{"compound": "boron nitride", "system": "Al-for-B substitution in a sheet, 1 in 16", "method": "HSE06@PBE", "calculated widest gap near the Fermi level [eV]": 4.976, "calculated gap between filled and empty levels [eV]": 4.976}
{"compound": "GaAlN₂", "space_group": "No. 8", "system": "neutral antisite Al on the Ga sublattice (site 1 of 3), 48-atom cell", "method": "HSE06 hybrid DFT", "calculated widest gap near the Fermi level [eV]": 4.079, "calculated gap between filled and empty levels [eV]": 4.079}
{"compound": "ZnCdRh₄O₈", "space_group": "No. 216", "system": "neutral O vacancy (next to 1 Cd and 3 Rh), 28-atom cell", "method": "HSE06@PBE", "calculated widest gap near the Fermi level [eV]": 2.008, "calculated gap between filled and empty levels [eV]": 2.008}
{"compound": "Sc₂GaAlN₄", "space_group": "No. 82", "system": "Pb-for-Sc substitution (site 2 of 2), 25% Pb", "method": "DFT (PBEsol)", "calculated widest gap near the Fermi level [eV]": 1.225, "calculated gap between filled and empty levels [eV]": 0.000}
{"compound": "CdZn₃O₄", "space_group": "No. 6", "method": "r2SCAN meta-GGA", "calculated widest gap near the Fermi level [eV]": 0.744, "calculated gap between filled and empty levels [eV]": 0.744, "experiment": "CdZn3O4 (alloy, P63mc): band gap = 2.46 eV (film, near-band-edge luminescence)"}
{"compound": "Ag₂Ta₈O₂₁", "space_group": "No. 12", "system": "neutral Ta vacancy (site 1 of 4), 31-atom cell", "method": "r2SCAN meta-GGA", "remark": "doubtful: the cell, or its vacuum, may be too small for this result", "calculated widest gap near the Fermi level [eV]": 2.491}
{"compound": "LaYTa2O8", "space_group": "P2", "method": "HSE06@PBE", "calculated widest gap near the Fermi level [eV]": 5.858, "calculated gap between filled and empty levels [eV]": 5.858}
{"compound": "Ga3AlAs4", "space_group": "Amm2", "system": "Ge substituting for Al, 25% Ge", "method": "PBEsol+D3(BJ)", "calculated widest gap near the Fermi level [eV]": 0.469, "calculated gap between filled and empty levels [eV]": 0.000, "experiment": "Ga0.75Al0.25As (alloy, F-43m): band gap = 1.81 eV (film, 300 K, direct, reflectivity)"}
{"compound": "Ga₅AlP₆", "space_group": "No. 156", "system": "neutral P vacancy (site 5 of 6), 36-atom cell", "method": "DFT (PBEsol)", "remark": "doubtful: the moment doesn't fit the electron count, so bands are partly filled on this k-mesh", "calculated widest gap near the Fermi level [eV]": 0.688, "calculated gap between filled and empty levels [eV]": 0.000}
{"compound": "CaCl2-type GeO2", "space_group": "Pnnm", "system": "N substituting for O, under -1% of biaxial strain in the (100) plane, 1 in 16", "method": "DFT-LDA", "calculated widest gap near the Fermi level [eV]": 0.786, "calculated gap between filled and empty levels [eV]": 0.393, "experiment": "undoped GeO2 (amorphous): optical gap = 5.6 eV (absorption edge, fused glass)"}
{"compound": "zinc-blende CdTe", "space_group": "F-43m", "method": "PBE0@PBE", "calculated widest gap near the Fermi level [eV]": 2.107, "calculated gap between filled and empty levels [eV]": 2.107, "experiment": "band gap = 1.49 eV (300 K)"}
{"compound": "GeSiO₄", "space_group": "No. 4", "method": "DFT (PBEsol)", "calculated widest gap near the Fermi level [eV]": 3.946, "calculated gap between filled and empty levels [eV]": 3.946}
{"compound": "alpha-quartz SiO2", "space_group": "P3121", "system": "N substituting for O, 1 in 18", "method": "WC", "calculated widest gap near the Fermi level [eV]": 3.905, "calculated gap between filled and empty levels [eV]": 0.738, "experiment": "undoped SiO2 (quartz, P3121): band gap = 9.0 eV (approximate)"}
{"compound": "MnZnAl4Te8", "space_group": "P1", "method": "HSE06 hybrid DFT", "calculated widest gap near the Fermi level [eV]": 1.790, "calculated gap between filled and empty levels [eV]": 1.790, "largest spin moment on one atom [μB]": 4.405}
{"compound": "GaAl₃N₄", "space_group": "No. 156", "system": "under +3% of biaxial strain in the (0001) plane", "method": "r2SCAN+D3(BJ)", "calculated widest gap near the Fermi level [eV]": 3.497, "calculated gap between filled and empty levels [eV]": 3.497, "experiment": "Al0.75Ga0.25N (alloy, wurtzite, P63mc): band gap = 5.25 eV (film, 300 K, deep-UV photoluminescence)"}
{"compound": "rhombohedral BiFeO3", "space_group": "R3c", "method": "HSE03", "calculated widest gap near the Fermi level [eV]": 3.379, "calculated gap between filled and empty levels [eV]": 3.379, "largest spin moment on one atom [μB]": 3.928, "experiment": "ordered moment = 3.8 μB (for Fe, approximate)"}
{"compound": "zinc-blende TiC", "space_group": "F-43m", "system": "As substituting for C, 1 in 16", "method": "PW91", "calculated widest gap near the Fermi level [eV]": 0.282, "calculated gap between filled and empty levels [eV]": 0.000}
{"compound": "lanthanum yttrium oxide", "space_group": "No. 156", "system": "Ca-for-Y substitution, 25% Ca", "method": "optB88-vdW", "calculated widest gap near the Fermi level [eV]": 4.237, "calculated gap between filled and empty levels [eV]": 0.000}
{"compound": "Na₂H₆SeSO₁₀", "space_group": "No. 1", "method": "PBEsol+D3(BJ)", "calculated widest gap near the Fermi level [eV]": 4.050, "calculated gap between filled and empty levels [eV]": 4.050}
{"compound": "willemite-II silicon nitride", "space_group": "No. 220", "method": "DFT-LDA", "calculated widest gap near the Fermi level [eV]": 4.023, "calculated gap between filled and empty levels [eV]": 4.023, "experiment": "Si3N4 (amorphous): band gap = 5.0 eV (stoichiometric)"}
{"compound": "potassium tetrabromopalladate(II)", "space_group": "No. 123", "system": "Se-for-Br substitution, 1 in 16", "method": "r2SCAN meta-GGA", "remark": "doubtful", "calculated widest gap near the Fermi level [eV]": 0.525, "experiment": "undoped K2PdBr4 (P4/mmm): optical gap = 1.82 eV (single crystal, 8 K, optical absorption)"}
{"compound": "SnSSe", "space_group": "No. 11", "method": "HSE06@PBE", "calculated widest gap near the Fermi level [eV]": 1.209, "calculated gap between filled and empty levels [eV]": 1.209, "experiment": "SnSSe (alloy, P-3m1): band gap = 1.59 eV (nanostructure, diffuse reflectance)"}
{"compound": "ZrPCl", "space_group": "P3m1", "system": "under +0.8% of biaxial strain in the (0001) plane", "method": "PBE+D3(BJ)", "calculated widest gap near the Fermi level [eV]": 1.788, "calculated gap between filled and empty levels [eV]": 1.788}
{"compound": "GeSi9", "space_group": "Cm", "system": "neutral Ge-on-Si antisite (site 2 of 9), 30-atom cell", "method": "HSE06@PBE", "remark": "doubtful: the k-points may have missed a band edge, or a crossing of bands", "calculated widest gap near the Fermi level [eV]": 1.241, "calculated gap between filled and empty levels [eV]": 1.241}
{"compound": "Mg₂CdZn₃O₆", "space_group": "No. 156", "method": "PBE0", "calculated widest gap near the Fermi level [eV]": 2.612, "calculated gap between filled and empty levels [eV]": 2.612}
{"compound": "AlBAs₂", "space_group": "No. 24", "system": "Te-for-As substitution (site 1 of 3), 1 in 16", "method": "r2SCAN meta-GGA", "calculated widest gap near the Fermi level [eV]": 0.971, "calculated gap between filled and empty levels [eV]": 0.000}
{"compound": "MgCdHgZnTe₄", "space_group": "No. 82", "system": "neutral Cd vacancy, 32-atom cell", "method": "RPBE", "calculated widest gap near the Fermi level [eV]": 1.084, "calculated gap between filled and empty levels [eV]": 0.000}
{"compound": "K₂Na₃Br₅", "space_group": "No. 139", "system": "Rb-for-K substitution, 1 in 10", "method": "PBE0+D3(BJ)-ATM", "calculated widest gap near the Fermi level [eV]": 5.960, "calculated gap between filled and empty levels [eV]": 5.960}
{"compound": "cubic SrTiO3", "space_group": "Pm-3m", "method": "DFT (PBEsol)", "calculated widest gap near the Fermi level [eV]": 1.825, "calculated gap between filled and empty levels [eV]": 1.825, "experiment": "band gap = 3.2 eV (cubic perovskite)"}
{"compound": "In₃GaO₆", "space_group": "No. 146", "method": "HSE06@PBE", "remark": "doubtful: the step to a band edge, which was taken from another method's bands, may not hold here", "calculated widest gap near the Fermi level [eV]": 2.902, "calculated gap between filled and empty levels [eV]": 2.902}
{"compound": "PZT 50/50", "space_group": "No. 6", "method": "DFT (PBE)", "calculated widest gap near the Fermi level [eV]": 2.299, "calculated gap between filled and empty levels [eV]": 2.299}
{"compound": "InGaS₂", "space_group": "No. 160", "method": "DFT-LDA", "calculated widest gap near the Fermi level [eV]": 0.655, "calculated gap between filled and empty levels [eV]": 0.655}